r²SCAN+U+rVV10 run on β-MoFeO4 finished: formation energy per atom = -1.82 eV/atom; vs expt.: formation enthalpy = -1060 kJ/mol (298 K, Kubaschewski's thermochemical tables)